Crystal & Space group & Case & measured & Theory & Result \\
\hline
rock-salt AgBr & Fm-3m & on the r2SCAN structure & electronic permittivity 4.6 & r2SCAN with independent particles and HSE06's gap & electronic dielectric constant 5.01 \\
C2GeTi3 & P6_3/mmc & - & - & DFT-PBEsol & elastic modulus C33 348 GPa; elastic modulus C44 144 GPa; elastic modulus C66 140 GPa \\
Ti2SnC MAX phase & P63/mmc & - & shear modulus 83.9 GPa, Young's modulus 207.4 GPa, Poisson's ratio 0.24 & optB86b-vdW & orientation-averaged shear modulus G 97.6 GPa; E_iso 239 GPa; orientation-averaged Poisson's ratio 0.224; elastic modulus C11 272 GPa; elastic modulus C12 86.1 GPa; elastic modulus C13 77.7 GPa \\
InLa4S9Sb & P4_12_12 & - & optical gap 2.07 eV & DFT-HSE06 & calculated Eg 3.21 eV \\
NaClO3 & P213 & - & shear modulus 13.8 GPa (cubic, 298 K, Hill average of single-crystal constants, ultrasonic pulse), Poisson's ratio 0.277 (cubic, 298 K, Hill average of single-crystal constants, resonance), C11 50.9 GPa (cubic, single crystal), C12 21.6 GPa (77 K, ultrasonic pulse superposition) & PBE+D3 & orientation-averaged shear modulus G 14.9 GPa; E_iso 38.0 GPa; orientation-averaged Poisson's ratio 0.279; elastic modulus C11 54.9 GPa; elastic modulus C12 15.7 GPa; elastic modulus C13 15.7 GPa \\
HKO & P2_1/c & - & a = 5.947 Å (77 K, neutron powder diffraction, on the paper's own axes) & BLYP & lattice constant a 6.189 Å; lattice constant b 4.049 Å; lattice constant c 8.180 Å; crystallographic angle β 114.85 ° \\
Si3Ti5 & P6_3/mcm & - & C33 268 GPa (hexagonal Si3Ti5, 298 K), C44 93 GPa (hexagonal Si3Ti5, 298 K), C66 89.3 GPa (single crystal, rectangular parallelepiped resonance) & HSEsol & elastic modulus C33 327 GPa; elastic modulus C44 114 GPa; elastic modulus C66 103 GPa \\
BaSn5 & P6/mmm & - & a = 5.368, c = 7.097 Å (hexagonal, AlB2-derived variant, 300 K, powder x-ray diffraction with Si internal standard) & DFT-r2SCAN & lattice constant a 5.414 Å; lattice constant c 7.216 Å \\